Calculations on neutral Cd(Sn) in Sn2ZnCd3O8 (Imm2, orthorhombic) (supercell of 28 atoms) with DFT (PBEsol) yield a theoretical largest gap near EF of 0.444 eV and a theoretical energy gap between occupied and unoccupied states of 0.000 eV.
Calculations on P substituting for As in As2Se5 (Fdd2) (1 in 12) with DD-RSH-CAM (remark: doubtful: the cells may differ in a second way, such as a distortion that only some of them made, so their differences needn't come from the stated change) yield a theoretical largest gap near EF of 3.010 eV and a theoretical energy gap between occupied and unoccupied states of 3.010 eV.
With mBJ, we obtain for Cd3Mg2Te5 (Cm, monoclinic) a theoretical largest gap near EF of 2.283 eV and a theoretical energy gap between occupied and unoccupied states of 2.283 eV. When Cd0.6Mg0.4Te (alloy, F-43m) is measured, the band gap is 2.35 eV (film, 5 K).
Calculations on Ag substituting for Hg in HgZn3Se4 (Pmn21) (1 in 4) with HSE06 hybrid DFT yield a theoretical largest gap near EF of 1.616 eV and a theoretical energy gap between occupied and unoccupied states of 0.000 eV.
Calculations on neutral V(H) (site 1 of 2) in Li2H4O2BrI (Pmm2, orthorhombic) (supercell of 40 atoms) with LAK yield a theoretical largest gap near EF of 2.702 eV and a theoretical energy gap between occupied and unoccupied states of 1.435 eV.
Calculations on cinnabar-type HgSe (P3221) with sX-LDA yield a theoretical largest gap near EF of 1.127 eV and a theoretical energy gap between occupied and unoccupied states of 1.127 eV. In experiments on HgSe (F-43m), the band gap is 0.0 eV (zero-gap material).
Calculations on neutral V(O) (site 1 of 6) in WZn2CuO6 (P1, triclinic) (supercell of 30 atoms) with HSE06 hybrid DFT (remark: doubtful: the result may owe much to the strain of another method's geometry) yield a theoretical largest gap near EF of 0.627 eV and a theoretical energy gap between occupied and unoccupied states of 0.627 eV.
Calculations on Sc(Ba) (site 1 of 2) in hexagonal barium titanate (P63/mmc, hexagonal) (1 in every 6 substituted) with HSE06 hybrid DFT yield a theoretical largest gap near EF of 3.091 eV and a theoretical energy gap between occupied and unoccupied states of 0.000 eV. Experimentally, BaTiO3 (P4mm) has a band gap of 3.3 eV (n-type).
Calculations on neutral V(P) (site 1 of 6) in Ga5In2P6As (P1, triclinic) (supercell of 42 atoms) with HSE06 hybrid DFT yield a theoretical largest gap near EF of 0.626 eV and a theoretical energy gap between occupied and unoccupied states of 0.000 eV.
With DSH, we obtain for Ti(Ga) in Ga2S2Te (I41md, tetragonal) (1 in every 12 substituted) a theoretical largest gap near EF of 2.778 eV, a theoretical energy gap between occupied and unoccupied states of 2.778 eV, a total spin moment per cell of 1 Bohr magnetons and a maximum local spin moment of 0.878 Bohr magnetons.
With r2SCAN meta-GGA, we obtain for Lu(Ta) in wolframite-type scandium tantalate (P2/c, monoclinic) (dopant: Lu, 25%) a theoretical largest gap near EF of 3.837 eV and a theoretical energy gap between occupied and unoccupied states of 0.063 eV.
Calculations on neutral V(Zn) (site 1 of 4) in Zn4Hg2S3Se3 (P1, triclinic) (supercell of 24 atoms) with HSE06 hybrid DFT (remark: doubtful: the moment doesn't fit the electron count, so bands are partly filled on this k-mesh) yield a theoretical largest gap near EF of 1.314 eV, a theoretical energy gap between occupied and unoccupied states of 0.000 eV, a total spin moment per cell of 1 Bohr magnetons and a maximum local spin moment of 0.306 Bohr magnetons.
Calculations on a 2D slab of ThSrBr6 with HSE06 hybrid DFT yield a theoretical largest gap near EF of 3.822 eV and a theoretical energy gap between occupied and unoccupied states of 3.822 eV.
With r2SCAN meta-GGA, we obtain for Mg(V) in barium orthovanadate (Ba3V2O8) (R-3m, rhombohedral) (1 in every 4 substituted) a theoretical largest gap near EF of 2.160 eV and a theoretical energy gap between occupied and unoccupied states of 0.599 eV. Experiment gives undoped Ba3V2O8 (rhombohedral, R-3m) an optical gap of 4.0 eV (fundamental absorption boundary, optical absorption).
With evGW0@r²SCAN, we obtain for SrSnO3 (R-3c) a theoretical largest gap near EF of 3.941 eV and a theoretical energy gap between occupied and unoccupied states of 3.941 eV. In experiments on SrSnO3 (Pnma), the optical gap is 3.88 eV (298 K, direct allowed, undoped sample, UV-visible absorption).
Calculations on In4PAs2Sb (I-4) with HISS yield a theoretical largest gap near EF of 0.753 eV and a theoretical energy gap between occupied and unoccupied states of 0.753 eV.
Calculations on Zn5HgS3Se3 (Pmm2, orthorhombic) with optB88-vdW yield a theoretical largest gap near EF of 0.761 eV and a theoretical energy gap between occupied and unoccupied states of 0.761 eV.
With HSE06 hybrid DFT, we obtain for Fe(Ni) in nickel orthosilicate spinel (1 in every 8 substituted) a theoretical largest gap near EF of 3.035 eV, a theoretical energy gap between occupied and unoccupied states of 3.035 eV, a total spin moment per cell of 18 Bohr magnetons and a maximum local spin moment of 3.584 Bohr magnetons.
Calculations on Pb2InLiO6 (R3, rhombohedral) with DD-r²SCANH yield a theoretical largest gap near EF of 2.023 eV and a theoretical energy gap between occupied and unoccupied states of 2.023 eV.
With HSE06 hybrid DFT, we obtain for neutral As(i) in GaIn3As3Sb (P1, triclinic) (supercell of 32 atoms) a theoretical largest gap near EF of 0.214 eV, a theoretical energy gap between occupied and unoccupied states of 0.214 eV, a total spin moment per cell of 1 Bohr magnetons and a maximum local spin moment of 0.201 Bohr magnetons.
Calculations on neutral Si(Ge) (site 5 of 5) in SiGe5N8 (Pm, monoclinic) (supercell of 28 atoms) with HSE06 hybrid DFT yield a theoretical largest gap near EF of 4.143 eV and a theoretical energy gap between occupied and unoccupied states of 4.143 eV.
With HSE06 hybrid DFT, we obtain for Be(Sb) (next to 3 Se and 3 Te) in Sb2Se2Te (R3m, rhombohedral) (dopant: Be, 25%) a theoretical largest gap near EF of 0.676 eV and a theoretical energy gap between occupied and unoccupied states of 0.000 eV.
With r2SCAN meta-GGA, we obtain for neutral V(Se) (next to 3 Cd and 1 Zn) in ZnCdMgSe3 (P3m1, trigonal) (supercell of 48 atoms) a theoretical largest gap near EF of 1.572 eV and a theoretical energy gap between occupied and unoccupied states of 1.572 eV.
With r2SCAN meta-GGA, we obtain for a neutral Ga-on-Al antisite (site 2 of 3) in ScGa4Al3N8 (Cm) (32-atom cell) a theoretical largest gap near EF of 3.107 eV and a theoretical energy gap between occupied and unoccupied states of 3.107 eV.